crystal & symmetry & case & experiment & theory & calculated band gap E$_g$ [eV] \\
\hline
β-V2O5 & P21/m & +1.2% uniaxial strain along [100] & unstrained V2O5 (orthorhombic layered (Pmmn)): optical gap 2.38 eV (optical reflectance) & HSEsol & 2.85 \\